Simulation summary

Crystal  Space group  Case  Method  Theoretical band gap E$_{g}$ [eV]  expt.
CdHgZn2Se3Te  P1  -  PBE0  1.9  -
TiO2  Pna21  +2% uniaxial strain along [010], other dimensions held  HSE06  4.8  unstrained TiO2 (anatase, I41/amd): band gap 3.2 eV (bulk value)
YAl$_{2}$N$_{3}$  Imm2  -  r²SCAN+rVV10  2.2  -
inverse Heusler Mn$_{2}$CoSi  -  -  HSE06  0.0  -
Ga2AlBP4  Amm2  -  r²SCANh  1.7  -
Al$_{3}$PAs$_{2}$  P6$_{3}$mc  on the lattice of Ga3PAs2  HSEsol  2.3  -
CuGeNO  Pmc2$_{1}$  -  mBEEF  1.2  -
Cs$_{4}$Ca$_{2}$Te$_{3}$S  Cm  +1.5% shear strain between [001] and [010]  PBEsol+D3  2.1  -
rutile SnO$_{2}$  -  -  HSEsol  3.1  band gap 3.3 eV (powder, diffuse-reflectance absorption edge)
Cs$_{2}$NaRhCl$_{6}$  P$\bar{3}$m1  -  r²SCAN+D3(BJ)+SOC  2.1  -
ordered Al$_{0.75}$In$_{0.25}$As  P$\bar{4}$3m  at 6 GPa  r²SCAN0  3.0  -
SrPtH$_{4}$  Immm  -  HSE06  2.4  -
half-Heusler TiCoSb  -  -2% uniaxial strain along [110]  HSE06  1.3  -
Rb3TeF  Pm-3m  -  TASK  4.8  -
La3AgN3  P4/mmm  -  vdW-DF  0.0  -
ScGaCO  R$\bar{3}$m  -  PBEsol  0.6  -
CdHg$_{2}$SeTe$_{2}$  P3m1  -  LDA  0.0  -
Sr$_{2}$Rh$_{3}$Al  R$\bar{3}$m  on the lattice of Ca2Rh3Al  HSE06  0.0  -
Ti$_{2}$Ag  I4/mmm  -0.5% uniaxial strain along [001]  PBEsol  0.0  -
MgNbVO2F8  Cm  +3.6% uniaxial strain along [100], other dimensions held  DD-PBE0  7.7  -
Mg$_{7}$S$_{3}$Te$_{4}$  Imm2  -  HISS  2.9  -
Pb$_{2}$SnMgSe$_{4}$  Pm  -  HSE06  1.5  -
wolframite-type MgWO$_{4}$  P2/c  -  DSH  6.1  band gap 4.06 eV (wolframite, monoclinic)
BSiPN$_{4}$  R3  -  sX-LDA  5.3  -